Simulation summary

ZrNbMoS5 (P1) by r²SCAN+rVV10 => average volume per atom 19 Å³/atom
W3S7 (R-3m) by r²SCAN+rVV10 => average volume per atom 18 Å³/atom
monoclinic magnesium arsenide Mg₆As (C2/m, no. 12) by r2SCAN => average volume per atom 22 Å³/atom
YMo (C2/m) by r2SCAN => average volume per atom 24 Å³/atom
orthorhombic Be₃Sb₂P₄ (P222₁, no. 17) by r²SCAN+rVV10 => average volume per atom 20 Å³/atom
tetragonal niobium vanadium oxide Nb₉VO₂₅ (P4/n, no. 85) by r²SCAN+rVV10 => average volume per atom 14 Å³/atom
trigonal V₆La₆Ca₄LiO₂₆ (P3̄, no. 147) by r2SCAN => average volume per atom 14 Å³/atom
trigonal yttrium niobium carbide YNb₃C₃ (P3̄m1, no. 164) by r2SCAN => average volume per atom 14 Å³/atom
monoclinic barium lanthanum nickel arsenide Ba₂La₂NiAs₄ (P2₁/m, no. 11) by r2SCAN => average volume per atom 30 Å³/atom
hexagonal Y-Mg-Cu compound YMgCu₄ (P6₃mc, no. 186) by r2SCAN => average volume per atom 15 Å³/atom
trigonal tantalum zinc nitride Ta₂Zn₄N (P3, no. 143) by r2SCAN => average volume per atom 14 Å³/atom
orthorhombic FeTe (iron monotelluride) (Cmme, no. 67) by r²SCAN+rVV10 => average volume per atom 25 Å³/atom; vs experimental value: FeTe (P63/mmc): volume = 17.67 Å³/atom (diffraction)
TiIr3O8 (P2) by r2SCAN => average volume per atom 10 Å³/atom
strontium hexaaluminate (SrAl₁₂O₁₉) by r2SCAN => average volume per atom 9 Å³/atom
rhombohedral Sc₄BN₅ (R3̄m, no. 166) by r2SCAN => average volume per atom 11 Å³/atom
hexagonal molybdenum gallium carbide Mo₃GaC₂ (P6̄m2, no. 187) by r2SCAN => average volume per atom 12 Å³/atom
hexagonal vanadium molybdenum selenide V₂MoSe₆ (P6₃/mmc, no. 194) by r²SCAN+rVV10 => average volume per atom 21 Å³/atom
triclinic MoSbO₅ (P1̄, no. 2) by HSE06+D3 => average volume per atom 12 Å³/atom
C15 Ni₂Zr by r2SCAN => average volume per atom 14 Å³/atom; vs experimental value: volume = 13.84 Å³/atom (diffraction)
monoclinic cobalt vanadium tungsten nitride CoVWN₄ (P2/m, no. 10) by r2SCAN => average volume per atom 10 Å³/atom
SiTeS (Cc) by r²SCAN+rVV10 => average volume per atom 28 Å³/atom
Bi2Mg8Te5 (C2) by r²SCAN+rVV10 => average volume per atom 33 Å³/atom
CoSn2O6 (P42/mnm) by r²SCAN+U+rVV10 => average volume per atom 11 Å³/atom
tetragonal AuPd₆CoSe₄S₄ (P4̄, no. 81) by PBEsol => average volume per atom 18 Å³/atom